Calculations on AlCuCo [F$\bar{4}$3m] with DFT-LDA yield an electronic DOS in a window of about ±0.2 eV centered on the Fermi energy of 0.998 states/eV per atom, an average Fermi velocity of 2.669 10⁵ m/s, a near-E$_{F}$ spin polarization of -34.81 % and a largest atomic spin magnetic moment of 0.526 Bohr magnetons.
With PET-OMat-S (machine-learned potential), we obtain for stannite Cu2MnSnS4 [I-42m] (+1.5% biaxial strain in the (001) plane) a strain energy per atom of 2.029 meV/atom and a mean in-plane stress σ$_{∥}$ (positive = tensile) of 1.020 GPa.
Calculations on CdGeAs$_{4}$P$_{2}$ [P$\bar{6}$m2] (at 6 gigapascals) with LAK yield an electronic DOS in a window of about ±0.2 eV centered on the Fermi energy of 0.269 states/eV per atom.
With Stillinger-Weber (force field), we obtain for Hg2SSe [P3m1] a lowest q = 0 optical phonon frequency ν$_{opt}$ (minus sign if imaginary) of 33.91 cm^-1.
With DFT-LDA, we obtain for PdCo$_{2}$Fe [P4/mmm] (at the lattice parameters of FeCo$_{2}$Ni) a computed band gap of 0.00 eV.
With vdW-DF-C09, we obtain for W3Mn [R-3m] (remark: doubtful: it includes the strain energy of another functional's geometry) a ΔE$_{f}$ of 0.12 eV per atom.
With r²SCAN, we obtain for NiCo$_{3}$Si$_{8}$ [Pm$\bar{3}$m] ([110] axis strained uniaxially by -1%) a density ρ of 5.085 g/cm^3, a nearest-neighbor distance averaged over all atoms of 2.296 Å, a distance from cobalt to the closest atom in its first coordination shell of 2.293 Å, a distance from cobalt to the furthest atom in its first coordination sphere of 2.300 Å and an average transverse strain of 0.345 %.
Calculations on cubic AlSb (biaxially strained by +4.5% in the (111) plane, cell otherwise fixed) with GGA-PBEsol (remark: doubtful) yield an average ε$_{∞}$ of 13.83. As measured, unstrained AlSb (zincblende, F-43m) has an electronic permittivity of 9.88 (300 K).
Calculations on ordered Hg$_{0.75}$Zn$_{0.25}$Te [P$\bar{4}$m2] ((001)-plane biaxial strain: -1.2%) with DFT-LDA yield a unit-cell edge length a of 4.424 Å, a c lattice constant of 12.93 Å, a density ρ of 7.726 g/cm^3, a nearest-neighbor distance averaged over all atoms of 2.721 Å, a distance from zinc to the closest atom in its first coordination shell of 2.626 Å and a distance from zinc to the furthest atom in its first coordination sphere of 2.626 Å.
Calculations on Cu2ZnSnS3Se [P1] (P1 order with 42% unlike pairs) with GGA-PBEsol yield an E − E(P1 order, 50% unlike pairs) of 0.969 meV/atom.
With r²SCAN, we obtain for Au$_{5}$Sr [P6/mmm] ([0001] axis strained uniaxially by +1.5%) an atomic volume of 21.4 Å³ per atom. In experiments on unstrained Au5Sr (P6/mmm), the volume is 21.10 Å³/atom (diffraction).
With GGA-PBEsol, we obtain for Mn$_{4}$TaSc [P$\bar{6}$m2] (biaxially strained by +2.4% in the (0001) plane, cell otherwise fixed) an electronic DOS in a window of about ±0.4 eV centered on the Fermi energy of 1.359 states/eV per atom, a strain energy per atom of 22.14 meV/atom and a mean in-plane stress σ$_{∥}$ (positive = tensile) of 11.16 GPa.
Calculations on ordered Sr$_{0.5}$Ca$_{0.5}$TiO$_{3}$ [I$\bar{4}$2m] (at 2 gigapascals) with rigid-ion Morse (force field) yield an atomic volume of 11.6 Å³ per atom.
With GGA-PBE, we obtain for TiSiO$_{4}$ [Cmmm] a unit-cell edge length a of 6.296 Å, a b-axis length of 6.360 Å, a c lattice constant of 2.805 Å, a density ρ of 4.138 g/cm^3, a nearest-neighbor distance averaged over all atoms of 1.840 Å and a distance from silicon to the closest atom in its first coordination shell of 1.820 Å.
With rSCAN, we obtain for V$_{3}$Te$_{4}$ [P6$_{3}$/m] an electronic DOS in a window of about ±0.4 eV centered on the Fermi energy of 0.602 states/eV per atom.
Calculations on PtLi$_{2}$P$_{2}$O$_{7}$ [Imma] with PET-OMat-S (machine-learned potential) yield a lowest q = 0 optical phonon frequency ν$_{opt}$ (minus sign if imaginary) of 71.28 cm^-1.
With AM05, we obtain for MoHgSr$_{2}$O$_{6}$ [Fm$\bar{3}$m] (at 7.5 gigapascals) a computed band gap of 1.62 eV.
Calculations on In3Ga2AlP6 [P3m1] (+2.4% biaxial strain in the (0001) plane) with GGA-PBEsol yield a strain energy per atom of 12.07 meV/atom and a mean in-plane stress σ$_{∥}$ (positive = tensile) of 3.486 GPa.
With r²SCAN, we obtain for SnGe [I-4m2] (remark: without LO-TO splitting) a highest optical phonon frequency at Γ of 242 cm^-1.
With rev-vdW-DF2, we obtain for Mo$_{2}$WNbSe$_{8}$ [Pmm2] a lowest q = 0 optical phonon frequency ν$_{opt}$ (minus sign if imaginary) of 21.71 cm^-1.
Calculations on B$_{2}$NP [R3m] with PET-MAD-S 1.6 (machine-learned potential) yield an atomic volume of 8.8 Å³ per atom.
Calculations on ordered Mg$_{0.25}$Zn$_{0.75}$O [Pmm2] with GGA-PBE yield a distance from zinc to the furthest atom in its first coordination sphere of 2.008 Å.
Calculations on In5P4Sb [R3m] with GFN1-xTB (tight binding) yield an atomic volume of 27.9 Å³ per atom.
Calculations on VAg$_{3}$O$_{4}$ [C2/c] with r²SCAN yield a unit-cell edge length a of 10.07 Å, a b-axis length of 4.989 Å, a c lattice constant of 10.21 Å, a density ρ of 6.298 g/cm^3, a nearest-neighbor distance averaged over all atoms of 1.915 Å and a β (conventional cell) of 115.6 °. In experiments on it, a = 10.188, b = 4.975, c = 10.201 Å (single crystal, 153 K, single-crystal X-ray diffraction, on the paper's own axes).